Calculated properties

Within r²SCAN, orthorhombic Sc₆ZnTe₂ (scandium zinc telluride) (No. 62) is found to have a formation energy of -0.71 eV per atom. Within r²SCAN, hexagonal Zr-Pb compound Zr₅Pb₃ (No. 193) is found to have a formation energy of -0.38 eV per atom. In the lab, it shows a formation enthalpy of -404.8 kJ/mol (high-temperature direct synthesis calorimetry). orthorhombic perovskite GaLaO₃ was studied in r²SCAN+rVV10, where its formation energy equals -3.04 eV per atom. triclinic Ni₃MgB₄O₁₀ (No. 1) was studied in r²SCAN+U, where its formation energy equals -2.26 eV per atom. Within r²SCAN, trigonal CaAlGe₂ (calcium aluminum germanide) (No. 164) is found to have a formation energy of -0.50 eV per atom. Within r²SCAN, AgMgGaSe3 (Cc) is found to have a formation energy of -0.83 eV per atom. Within r²SCAN+rVV10, orthorhombic LiNdTi₂O₆ (lithium neodymium titanium oxide) (No. 26) is found to have a formation energy of -3.38 eV per atom. Within r²SCAN, orthorhombic Ag₂BiO₃ (silver bismuth oxide) (No. 34) is found to have a formation energy of -0.64 eV per atom. Within r²SCAN+U, trigonal PtMnTeO₆ (No. 163) is found to have a formation energy of -1.28 eV per atom. Within r²SCAN, Sr3Hg2 (P4/mbm) is found to have a formation energy of -0.48 eV per atom. Within r²SCAN, half-Heusler TiFeTe is found to have a formation energy of -0.41 eV per atom. Within r²SCAN+rVV10, monoclinic NbAs₃O₈ (No. 7) is found to have a formation energy of -1.73 eV per atom. rhombohedral InCdSbTe (No. 160) was studied in r²SCAN+rVV10, where its formation energy equals -0.34 eV per atom. hexagonal Ca₃GeO₅ (No. 186) was studied in r²SCAN, where its formation energy equals -2.87 eV per atom. orthorhombic Ag₂GeTeS₂ (No. 36) was studied in HSE06+D3, where its formation energy equals -0.20 eV per atom. Within r²SCAN+U+rVV10, MoO(PO4) (P4/n) is found to have a formation energy of -2.24 eV per atom.